First-principles data

r²SCAN+rVV10 run on HfZr2N(0 2 1) slab (Cmc21, #36) finished: surface energy = 2.41 J m-2
HSE06 with spin-orbit coupling run on PtSnTe (Pca21) finished: HSE06 direct–fundamental gap difference including SOC = 0.13 eV, spin–orbit lowering of the HSE06 gap Eg = 0.00 eV
DFT-PBEsol run on LaNbSi (P4/nmm, #129) finished: atomic volume = 22.2 A^3/atom
DFT-r2SCAN run on rocksalt ZrN (Fm-3m, #225), germanium dissolved at low concentration finished: enthalpy of solution of Ge = 2.52 eV, ΔH_sol(Ge) at saturation = 2.96 eV, misfit volume of Ge = 15.7 Å^3
DFT-r2SCAN run on Al5Ge (Cmmm, #65) finished: E_f = 0.10 eV atom⁻¹
DFT-HSE06 run on HgCdAsCl (Pmma) finished: calculated energy gap = 1.94 eV
r²SCAN+U run on BaV3O8 (P21/m), (001) surface finished: surface energy = 0.51 J m-2
r²SCAN+rVV10 run on Cs2HfO3 (Cmcm), (100) surface finished: surface energy = 0.46 J m-2
DFT-r2SCAN run on Ti5Ge4 (Pnma, #62) finished: elongation of the Wulff shape = 1.01, flatness of the equilibrium crystal shape = 1.04, area fraction of the dominant facet family in the Wulff shape = 17 %, weighted surface energy of the Wulff shape = 1.786 J m-2, E_form (5 nm NP) = -0.515 eV atom⁻¹, particle sphericity from the Wulff construction = 0.97
DFT-r2SCAN run on GdAu (Cmcm, #63) finished: net magnetization = 0.00 μ_B/atom
DFT-HSE06 run on ordered Ga0.5Al0.5Te (P-6m2, #187) finished: calculated minimum direct band gap = 1.88 eV, calculated Eg^SOC = 1.36 eV
DFT-r2SCAN run on Re2B3 (P63/mmc, #194) finished: ρ = 13.90 g/cm^3, E_hull (compound itself excluded from the hull) = 13 meV atom⁻¹, cohesive energy (E_coh) = 7.06 eV atom⁻¹, DOS at the Fermi level = 0.29 per eV per atom
r²SCAN0 run on Ba7Sr8CuO16 (C2/m) (remark: the magnetic order is undecided) finished: largest atomic magnetic moment = 0.75 μ_B, magnetization = 0.02 T, energy of the lowest non-ferromagnetic order relative to the ferromagnetic state = 0.0 meV per magnetic atom
DFT-r2SCAN run on Sc2Ge2O7 (Fd-3m), (110) surface (remark: may be polar) finished: surface energy = 1.71 J m-2
r²SCAN+rVV10 run on ScOBr (Pmmn, #59) finished: atomic volume = 20.1 A^3/atom [lab value: volume = 20.36 Å³/atom (293 K, diffraction)]
DFT-r2SCAN run on Nd5Ge3C (C2/m) (remark: 4f moments left out; the magnetic order is undecided) finished: net magnetization = 0.04 μ_B/atom
a search for hops corrected in HSE06 (with a learned potential, which alone relaxed some or all structures) run on SrWO4 (P4/nbm, #125), ion: H, by: interstitial, directions: 1 finished: lowest barrier to long-range interstitial H migration with the HSE06 hybrid functional = 0.683 eV
DFT-r2SCAN run on NbMn2Ni9 (P4/mmm, #123) finished: atomic volume = 11.5 A^3/atom
r²SCAN+U run on melilite Sr2CoSi2O7 finished: largest atomic magnetic moment = 2.51 μ_B, magnetization = 0.00 T, energy of the lowest non-ferromagnetic order relative to the ferromagnetic state = -3 meV per magnetic atom [lab value: ordered moment = 2.86 μB (single crystal, for Co, 2.3 K, single-crystal neutron diffraction), saturation moment per atom = 0.2917 μB (single crystal, in a saturating field, 2 K, high-field magnetization up to 32 T)]
r²SCAN+rVV10 run on Th2Pd (I4/mcm, #140) finished: ρ = 12.06 g/cm^3, E_hull (compound itself excluded from the hull) = -6 meV atom⁻¹, cohesive energy (E_coh) = 6.22 eV atom⁻¹, DOS at the Fermi level = 0.98 per eV per atom
DFT-PBEsol run on theta-Al2O3 (C2/m, #12) finished: ρ = 3.59 g/cm^3, E_hull (compound itself excluded from the hull) = 38 meV atom⁻¹ [lab value: density = 3.69 g/cm³ (θ)]
DFT-r2SCAN run on Fe2Sn13 (P-1, #2) finished: largest atomic magnetic moment = 1.86 μ_B, magnetization = 0.00 T, magnitude of the spin polarization at the Fermi level = 0.00 %, energy of the lowest non-ferromagnetic order relative to the ferromagnetic state = -5 meV per magnetic atom
DFT-r2SCAN run on orthorhombic MgSiO3 perovskite(1 4 0) slab finished: surface energy = 1.16 J m-2
DFT-r2SCAN run on Ba3Pb2(BO3)3Br (C2221, #20) finished: bulk elastic modulus = 53 GPa